MACE-MPA-0 (machine-learned potential) predicts that Ba2Bi2O2Te3 [C2/m, monoclinic] has a shear modulus (Hill average) of 17.82 GPa, a Young's modulus (Hill average) of 44.13 GPa, a Poisson's ratio (Hill average) of 0.238, a longitudinal speed of sound in a polycrystal of 2.826 km/s, a transverse speed of sound in a polycrystal of 1.656 km/s and an elastic Debye temperature of 173.2 K.

SevenNet-l3i5+D3(BJ) (machine-learned potential) gives BiS6Sb2Sc [R3m, rhombohedral] a shear modulus (Hill average) of 19.07 GPa, a Young's modulus (Hill average) of 49.11 GPa, an elastic constant C11 of 82.60 GPa, an elastic constant C12 of 30.37 GPa, an elastic constant C13 of 23.95 GPa and an elastic constant C33 of 44.37 GPa.

PET-OMat-S (machine-learned potential) gives LaMg2Se6Ta [R-3, rhombohedral] a shear modulus (Hill average) of 24.30 GPa, a Young's modulus (Hill average) of 62.66 GPa, an elastic constant C11 of 73.95 GPa, an elastic constant C12 of 30.01 GPa, an elastic constant C13 of 38.06 GPa and an elastic constant C33 of 90.24 GPa.

PET-OMat-S (machine-learned potential) gives Al2Cd3Si2Sr2Zn [C2, monoclinic] a shear modulus (Hill average) of 32.91 GPa, a Young's modulus (Hill average) of 80.72 GPa, a Poisson's ratio (Hill average) of 0.226, a longitudinal speed of sound in a polycrystal of 4.314 km/s, a transverse speed of sound in a polycrystal of 2.566 km/s and an elastic Debye temperature of 298.0 K.

MACE-MPA-0 (machine-learned potential) predicts that Y6AlGaCN [F-43m] has a shear modulus (Hill average) of 61.91 GPa, a Young's modulus (Hill average) of 150.0 GPa, a highest zone-centre vibration of the computed cell of 448.1 cm⁻¹, an energy of mixing from Y6AlGaN2 and Y6AlGaC2 in the Fm-3m structure of -6.046 meV/atom, a Poisson's ratio (Hill average) of 0.211 and a longitudinal speed of sound in a polycrystal of 5.888 km/s.

PET-MAD-S 1.6 (machine-learned potential) predicts that CN2Nb2V [I4/mmm, tetragonal] has a shear modulus (Hill average) of 107.7 GPa, a Young's modulus (Hill average) of 283.0 GPa, an elastic constant C11 of 423.2 GPa, an elastic constant C12 of 311.9 GPa, an elastic constant C13 of 107.2 GPa and an elastic constant C33 of 417.9 GPa.

PET-OMat-S+D3(BJ) (machine-learned potential) gives ordered CaSe0.8Te0.2 [I4/m, tetragonal] a shear modulus (Hill average) of 32.73 GPa, a Young's modulus (Hill average) of 80.29 GPa, an elastic constant C11 of 106.0 GPa, an elastic constant C12 of 25.26 GPa, an elastic constant C13 of 15.87 GPa and an elastic constant C33 of 114.0 GPa.

PET-OMat-S (machine-learned potential) gives MgNb2Ru3 [P4/mmm, tetragonal] a shear modulus (Hill average) of 86.47 GPa, a Young's modulus (Hill average) of 220.3 GPa, an elastic constant C11 of 319.2 GPa, an elastic constant C12 of 127.4 GPa, an elastic constant C13 of 82.05 GPa and an elastic constant C33 of 258.9 GPa.

MACE-MPA-0 (machine-learned potential) gives Mg2P4SiSn [I-4, tetragonal] a shear modulus (Hill average) of 28.66 GPa, a Young's modulus (Hill average) of 76.54 GPa, an elastic constant C11 of 107.7 GPa, an elastic constant C12 of 64.96 GPa, an elastic constant C13 of 64.61 GPa and an elastic constant C33 of 94.61 GPa.

PBEsol gives In2N4ScY [I-4m2, tetragonal] a shear modulus (Hill average) of 101.3 GPa, a Young's modulus (Hill average) of 255.7 GPa, an elastic constant C11 of 283.6 GPa, an elastic constant C12 of 104.3 GPa and an elastic constant C13 of 132.4 GPa.

PET-OMAD-S (machine-learned potential) gives MgN2Zr [R-3m, rhombohedral] a shear modulus (Hill average) of 128.7 GPa, a Young's modulus (Hill average) of 313.6 GPa, a highest zone-centre vibration of the computed cell of 625.2 cm⁻¹, a Poisson's ratio (Hill average) of 0.218, a longitudinal speed of sound in a polycrystal of 8.233 km/s and a transverse speed of sound in a polycrystal of 4.941 km/s.

PET-OMat-S (machine-learned potential) predicts that Mo3V [Fm-3m, cubic] has a shear modulus (Hill average) of 92.31 GPa, a Young's modulus (Hill average) of 245.1 GPa, an elastic constant C11 of 407.4 GPa, an elastic constant C12 of 151.3 GPa, an elastic constant C44 of 73.99 GPa and a Poisson's ratio (Hill average) of 0.327.

PET-OMAD-S (machine-learned potential) predicts that KRbTe [F-43m, cubic] has a shear modulus (Hill average) of 6.17 GPa, a Young's modulus (Hill average) of 15.80 GPa, an elastic constant C11 of 21.22 GPa, an elastic constant C12 of 7.35 GPa, an elastic constant C44 of 5.71 GPa and a Poisson's ratio (Hill average) of 0.280.

PBEsol predicts that MgS [P42/mnm] has a shear modulus (Hill average) of 7.97 GPa, a Young's modulus (Hill average) of 22.74 GPa, an elastic constant C11 of 50.64 GPa, an elastic constant C12 of 49.77 GPa and an elastic constant C13 of 48.08 GPa.

MACE-MPA-0 (machine-learned potential) gives LiAuH2 [R-3m] a shear modulus (Hill average) of 17.38 GPa, a Young's modulus (Hill average) of 43.37 GPa, an elastic constant C11 of 37.68 GPa, an elastic constant C12 of 14.34 GPa, an elastic constant C13 of 19.79 GPa and an elastic constant C33 of 102.9 GPa.

PET-OMat-S (machine-learned potential) gives AlCu2V [Fm-3m, cubic] a shear modulus (Hill average) of 51.85 GPa, a Young's modulus (Hill average) of 139.3 GPa, an elastic constant C11 of 170.1 GPa, an elastic constant C12 of 136.7 GPa, an elastic constant C44 of 105.6 GPa and a Poisson's ratio (Hill average) of 0.343.

r2SCAN gives alpha-PbF2 [Pnma] a shear modulus (Hill average) of 17.34 GPa, a Young's modulus (Hill average) of 47.03 GPa, an energy relative to the fluorite structure of 2.120 meV/atom, a Poisson's ratio (Hill average) of 0.356 and a longitudinal speed of sound in a polycrystal of 3.014 km/s. Experiment gives PbF2 (fluorite, Fm-3m) a longitudinal speed of sound of 3.407 km/s (298 K, Hill average of single-crystal elastic constants, resonance). Experiment gives PbF2 (β, Fm-3m) a shear modulus of 22.7 GPa, a Young's modulus of 60.6 GPa and a Poisson's ratio of 0.33.

PET-OMat-S (machine-learned potential) predicts that Mg2ScZn [P4mm, tetragonal] has a shear modulus (Hill average) of 29.63 GPa, a Young's modulus (Hill average) of 73.86 GPa, an elastic constant C11 of 77.45 GPa, an elastic constant C12 of 26.22 GPa, an elastic constant C13 of 41.54 GPa and an elastic constant C33 of 63.60 GPa.

PBEsol+D3 predicts that LiNSeSr2 [P4/mmm, tetragonal] has a shear modulus (Hill average) of 43.82 GPa, a Young's modulus (Hill average) of 105.4 GPa, an elastic constant C11 of 146.9 GPa, an elastic constant C12 of 28.72 GPa, an elastic constant C13 of 21.19 GPa and an elastic constant C33 of 104.8 GPa.

rVV10 gives HfPt2Se8Sn [P2/m, monoclinic] a shear modulus (Hill average) of 20.48 GPa, a Young's modulus (Hill average) of 52.40 GPa and a Poisson's ratio (Hill average) of 0.279.

PBEsol gives LiZrPdAl [F-43m] a shear modulus (Hill average) of 70.40 GPa, a Young's modulus (Hill average) of 177.3 GPa, an elastic constant C11 of 181.4 GPa, an elastic constant C12 of 93.25 GPa and an elastic constant C44 of 96.32 GPa.

MACE-MPA-0 (machine-learned potential) gives Ag2AuSrY2 [I4mm, tetragonal] a shear modulus (Hill average) of 24.47 GPa, a Young's modulus (Hill average) of 62.89 GPa, an elastic constant C11 of 84.04 GPa, an elastic constant C12 of 28.52 GPa, an elastic constant C13 of 32.05 GPa and an elastic constant C33 of 85.86 GPa.

PBEsol predicts that F6FeIn [R-3, rhombohedral] (remark: not the ground state) has a shear modulus (Hill average) of 25.61 GPa, a Young's modulus (Hill average) of 51.86 GPa, an elastic constant C11 of 45.50 GPa, an elastic constant C12 of -17.73 GPa, an elastic constant C13 of 17.18 GPa and an elastic constant C33 of 71.72 GPa.

PET-MAD-S 1.6 (machine-learned potential) predicts that AtO6RbSr2 [R-3, rhombohedral] has a shear modulus (Hill average) of 18.52 GPa, a Young's modulus (Hill average) of 49.08 GPa, an elastic constant C11 of 96.33 GPa, an elastic constant C12 of 46.43 GPa, an elastic constant C13 of 18.91 GPa and an elastic constant C33 of 72.63 GPa.

r2SCAN gives BrF3PdRb2 [Amm2, orthorhombic] a shear modulus (Hill average) of 9.87 GPa, a Young's modulus (Hill average) of 25.62 GPa, a Poisson's ratio (Hill average) of 0.298, a longitudinal speed of sound in a polycrystal of 2.805 km/s and a transverse speed of sound in a polycrystal of 1.506 km/s.

PET-OMAD-S (machine-learned potential) predicts that zinc-blende InP [F-43m] has a shear modulus (Hill average) of 31.63 GPa, a Young's modulus (Hill average) of 81.36 GPa, an elastic constant C11 of 90.40 GPa, an elastic constant C12 of 49.95 GPa, an elastic constant C44 of 42.69 GPa and a Poisson's ratio (Hill average) of 0.286. Experiment gives it a shear modulus of 34 GPa, a Young's modulus of 93.8 GPa (zincblende, isotropic polycrystal average), a C11 of 101.1 GPa, a C12 of 56.1 GPa (298 K), a C44 of 46 GPa (single crystal, 298 K) and a Poisson's ratio of 0.37 (zincblende, single crystal, 300 K, stress and strain within (111) plane, derived from measured elastic constants, ultrasound velocity).

PET-OMat-S (machine-learned potential) predicts that Hf2Nb2C3N [Pmmm] has a shear modulus (Hill average) of 178.5 GPa, a Young's modulus (Hill average) of 435.9 GPa, a Poisson's ratio (Hill average) of 0.221, a longitudinal speed of sound in a polycrystal of 6.929 km/s, a transverse speed of sound in a polycrystal of 4.148 km/s and an elastic Debye temperature of 599.2 K.

MACE-MPA-0 (machine-learned potential) gives CuMg2Zr3 [P4/mmm, tetragonal] (remark: doubtful: the cell is unstable against strain in DFT) a shear modulus (Hill average) of 27.88 GPa, a Young's modulus (Hill average) of 73.37 GPa, an elastic constant C11 of 105.7 GPa, an elastic constant C12 of 51.11 GPa, an elastic constant C13 of 59.31 GPa and an elastic constant C33 of 65.83 GPa.

PET-OMat-S (machine-learned potential) predicts that Al2IrY [Cmcm, orthorhombic] has a shear modulus (Hill average) of 41.12 GPa, a Young's modulus (Hill average) of 107.5 GPa, a Poisson's ratio (Hill average) of 0.308, a longitudinal speed of sound in a polycrystal of 4.511 km/s, a transverse speed of sound in a polycrystal of 2.378 km/s and an elastic Debye temperature of 296.0 K.

MACE-MPA-0 (machine-learned potential) predicts that Cu2InPd [P4/mmm, tetragonal] has a shear modulus (Hill average) of 46.65 GPa, a Young's modulus (Hill average) of 123.8 GPa, an elastic constant C11 of 156.7 GPa, an elastic constant C12 of 107.6 GPa, an elastic constant C13 of 96.78 GPa and an elastic constant C33 of 155.3 GPa.

PET-OMat-S (machine-learned potential) gives BaGeSrZn [Amm2, orthorhombic] a shear modulus (Hill average) of 11.59 GPa, a Young's modulus (Hill average) of 29.56 GPa, a Poisson's ratio (Hill average) of 0.276, a longitudinal speed of sound in a polycrystal of 2.877 km/s, a transverse speed of sound in a polycrystal of 1.601 km/s and an elastic Debye temperature of 164.9 K.

MACE-MPA-0 (machine-learned potential) gives Nb5Ta2 [R-3m, rhombohedral] a shear modulus (Hill average) of 24.90 GPa, a Young's modulus (Hill average) of 71.26 GPa, an elastic constant C11 of 203.4 GPa, an elastic constant C12 of 158.5 GPa, an elastic constant C13 of 157.9 GPa and an elastic constant C33 of 193.2 GPa.